DFT results

LiBiSCl2 in Cmcm by PBE+D3(BJ) => polycrystalline shear modulus in the Voigt-Reuss-Hill approximation 21.35 GPa, aggregate Young's modulus Y (VRH) 54.01 GPa, isotropic Poisson ratio (VRH) 0.265, vL (polycrystal) 3.670 km s⁻¹, speed of sound (shear waves, polycrystal) 2.075 km s⁻¹
ordered W0.8Mo0.2N in #187, -0.8% biaxial strain in the (0001) plane by DFT-PBEsol (remark: doubtful) => average DOS within approximately ±0.2 eV of the Fermi level 0.552 states/eV per atom, strain energy Es 2.852 meV/atom
hcp Mg in P63/mmc by DFT-PBEsol => Debye temperature (elastic) 392.6 K; vs lab value: Debye temperature 318 K (mean value)
chalcopyrite zinc germanium arsenide in #122, +1% uniaxial strain along [001] by DFT-PBE => strain energy Es 0.463 meV/atom, σ (uniaxial, tension positive) 0.647 GPa
CuBiO2 in #71 by DFT-r2SCAN => average volume per atom 16.5 Å³ per atom
CrMnTe2 in #44 by MACE-MPA-0 (machine-learned potential) => E_form -0.11 eV atom⁻¹
FeCo3 in C2/m by DFT-r2SCAN => net spin moment 2.03 μB per atom
titanium monosilicide (TiSi) in #225 by optB88-vdW => calculated band gap Eg 0.00 eV; vs lab value: TiSi (Pnma): band gap 0 eV (metallic, no gap)
emplectite (CuBiS2), +3% uniaxial strain along [100] by PBE+D3 => calculated Eg (direct) 0.538 eV; vs lab value: unstrained CuBiS2 (Pnma): band gap 1.65 eV (approximate value)
Cu3Sn in #59 by BLYP => average volume per atom 15.7 Å³ per atom; vs lab value: volume 14.05 Å³/atom (diffraction)
15R-silicon carbide in #160, +1.5% biaxial strain in the (0001) plane by GFN1-xTB (tight binding) => average volume per atom 11.6 Å³ per atom; vs lab value: unstrained SiC (P3m1): volume 10.34 Å³/atom (diffraction)
SiH in P-3m1, -3% biaxial strain in the (0001) plane by rev-vdW-DF2 => average electron effective mass 0.30 m_0
PtIr3GeSi3 in #6 by MACE-MPA-0 (machine-learned potential) => average volume per atom 15.0 Å³ per atom
RuRhAl2 in #123 by DFT-r2SCAN => average DOS within approximately ±0.2 eV of the Fermi level 0.344 states/eV per atom, mean Fermi velocity ⟨vF⟩ 6.496 10⁵ m/s
AgAl in P-6m2, +2.4% uniaxial strain along [0001], other dimensions held by SevenNet-0 (machine-learned potential) => frequency of the lowest Γ-point optical mode (negative values denote imaginary frequencies) 99.26 1/cm
ordered Hf0.5Zr0.5SiO4 in #12 by r2SCAN+D3(BJ) (remark: doubtful) => average electron effective mass 1.24 m_0
cristobalite silica in #92 by DFT-r2SCAN => calculated band gap Eg 6.34 eV; vs lab value: SiO2 (amorphous, fused silica): band gap 9.0 eV (298 K)
Mo2Ni in #164 by DFT (LDA) => average DOS within approximately ±0.2 eV of the Fermi level 1.049 states/eV per atom, mean Fermi velocity ⟨vF⟩ 3.814 10⁵ m/s
KAgO in #216 by DFT-HSE06 => calculated Eg (direct) 0.901 eV
ordered NaCl0.8Br0.2 in #166, -1.2% biaxial strain in the (0001) plane by DFT-PBEsol => average electron effective mass 0.37 m_0
SnPt2S6 in P-3m1 by r2SCAN+rVV10 => frequency of the lowest Γ-point optical mode (negative values denote imaginary frequencies) 24.44 1/cm
Ba2PbSnO6 in #123 by DFT-r2SCAN => E_form -2.21 eV atom⁻¹
TaPtS4 in #10, at 1 GPa by DFT-r2SCAN => average DOS within approximately ±0.2 eV of the Fermi level 0.533 states/eV per atom
ordered AgGa0.5Al0.5O2 in #7 by PBE+D4 => E_form -1.56 eV atom⁻¹
SiGe in P-3m1, -2.4% biaxial strain in the (0001) plane by PET-OMat-S (machine-learned potential) => average volume per atom 21.1 Å³ per atom
LiMoPO5 in #62, -0.5% biaxial strain in the (100) plane by DFT (LDA) => net spin moment 0.21 μB per atom
rock-salt rubidium iodide in #225 by DFT-PBE => directionally averaged hole effective mass (harmonic mean) 1.236 m_0
La2FeAlO6 in #123, at 20 GPa by vdW-DF-cx (remark: doubtful) => max. atomic spin moment ms 1.424 μB
monoclinic LaTaO4 in P21/c by DFT-PBE => calculated band gap Eg 3.44 eV
bromine trifluoride (BrF3) in #36, +1% uniaxial strain along [001] by rev-vdW-DF2 => calculated band gap Eg 2.02 eV
alpha-rhombohedral boron by DFT (LDA) => directionally averaged hole effective mass (harmonic mean) 0.288 m_0; vs lab value: B (β-rhombohedral, R-3m): hole mass 1.8 m_e
γ-gallium selenide by DFT (LDA) => average volume per atom 23.4 Å³ per atom; vs lab value: GaSe (P63/mmc): volume 24.24 Å³/atom (diffraction)